At the HSEsol level, monobromosilane [No. 36] shows an average electron effective mass of 0.64 m_e.

According to Stillinger-Weber (force field), ordered Cd0.25Zn0.5Hg0.25Te [No. 82] has a Voigt–Reuss–Hill shear modulus of 18.59 GPa, a VRH Young's modulus of 49.34 GPa, an elastic constant C11 of 66.53 GPa, an elastic constant C12 of 35.90 GPa, an elastic constant C13 of 38.71 GPa and an elastic constant C33 of 68.49 GPa.

In the lab, unstrained SnO2 (P42/mnm) shows a volume of 11.97 Å³/atom (diffraction). According to DFT (PBEsol), cassiterite (tin(IV) oxide) (-0.75% biaxial strain in the (100) plane) has a V/N of 12.1 A^3/atom.

According to r2SCAN+D3(BJ)-ATM, calcium titanium tin oxide (Ca2Ti2SnO8) [No. 12] (remark: doubtful) has an average electron effective mass of 2.21 m_e.

According to r2SCAN-L, ordered Hf2Fe2IrRhAl0.5In1.5 [No. 42] has an electronic density of states near the Fermi level (within about 0.4 eV) of 0.333 states/eV per atom.

At the rev-vdW-DF2 level, tin hafnium fluoride (Sn2HfF8) [No. 12] (-1.5% biaxial strain in the (001) plane) shows an energy difference ΔE with respect to the unstrained lattice of 1.574 meV/atom and a mean in-plane stress σ_∥ (positive = tensile) of -0.818 GPa.

At the PET-OMat-S (machine-learned potential) level, ordered Co3Al2.5Ga1.5 [No. 6] (Pm order with 50% unlike pairs) shows a heat of formation of -0.41 eV/atom.

According to r2SCAN meta-GGA, MnCu5 intermetallic [No. 38] (remark: not the ground state) has a V/N of 12.1 A^3/atom.